First-principles data

Sb2SSeTe (#160), +1.5% biaxial strain parallel to (0001); PET-MAD-S 1.6+D3(BJ) (machine-learned potential); volume 28 Å³/atom
PtGe (#186); GGA-PBEsol; volume 17 Å³/atom; vs experimental value: PtGe (Pnma): volume = 16.14 Å³/atom (diffraction)
CuInAg (#44); GGA-PBEsol; volume 16 Å³/atom
ReMoTe$_4$ (#187); rev-vdW-DF2; volume 25 Å³/atom